Computed values

At the r2SCAN-L level, NbCo2Ni [P4/mmm, no. 123] shows a net magnetic moment of 0.21 μB per atom.
At the HSE06 hybrid DFT level, FeCdSn2SbAs3 [Cm, no. 8] (remark: not the ground state) shows a net magnetic moment of 0.50 μB per atom.
According to LDA (VWN), Ni8AgAu [P2/m, no. 10] has a net magnetic moment of 0.47 μB per atom.
At the r2SCAN meta-GGA level, Gd3ScO [Pm-3m, no. 221] (-2.4% biaxial strain in the (001) plane) (remark: not the ground state) shows a net magnetic moment of 4.84 μB per atom.
At the HSE06 hybrid DFT level, MnGaGe [P4/nmm, no. 129] shows a net magnetic moment of 1.27 μB per atom. Experimentally, it has a saturation moment per atom of 0.5533 μB (4.2 K, saturation magnetization).
According to HISS, MnPt2Ni2 [C2/m, no. 12] has a net magnetic moment of 1.42 μB per atom.
According to HISS, MnZnSn [P4/nmm, no. 129] (remark: not the ground state) has a net magnetic moment of 1.33 μB per atom.
At the HSE03 level, Mn2FeSn [F-43m, no. 216] shows a net magnetic moment of 2.83 μB per atom. Measurements on Mn2FeSn (alloy, P63/mmc) find a saturation moment per atom of 1.045 μB (5 K, neutron powder diffraction).